Computed values

## HgGa₂Se₃ [Pmma]
r²SCAN results
ΔEf: -0.43 eV per atom

## NaAlMo₂O₈ [C2/c]
r²SCAN results
ΔEf: -2.40 eV per atom

## TlCrTe₂ [P3̄m1]
r²SCAN results
ΔEf: -0.45 eV per atom

## rhombohedral GaF₃
r²SCAN results
ΔEf: -2.90 eV per atom
experiment: formation enthalpy = -1163 kJ/mol (hexagonal)

## Ba8HfTi7O24 [I4mm]
r²SCAN results
ΔEf: -3.43 eV per atom

## rhombohedral Bi₂Te₃, no spin
rev-vdW-DF2 results
ΔEf: -0.22 eV per atom
experiment: Bi2Te3 (R-3m): formation enthalpy = -79.21 kJ/mol (powder, 298 K, EMF of concentration cells)

## Cu2HgSiTe3Se [Cm]
r²SCAN results
ΔEf: -0.19 eV per atom

## Tl₂HgSnTe₄ [I4̄2m]
HSE06 results
ΔEf: -0.31 eV per atom